CeAgAs2 (P4/nmm): calculated and measured properties

Volume
- experiment: 21.88 Å³/atom (diffraction)
- calculated, DFT (PBEsol): 20.28 Å³/atom
- calculated, MACE-MPA-0 (machine-learned potential): 21.59 Å³/atom
- calculated, r2SCAN+rVV10: 21.33 Å³/atom
- calculated, r2SCAN meta-GGA: 21.4 Å³/atom

Lattice constant a
- experiment: 4.085 Å (Guinier powder XRD)
- calculated, DFT (PBEsol): 4.034 Å

Lattice constant c
- experiment: 10.482 Å (Guinier powder XRD)
- experiment: 10.526 Å (diffraction)
- calculated, DFT (PBEsol): 9.972 Å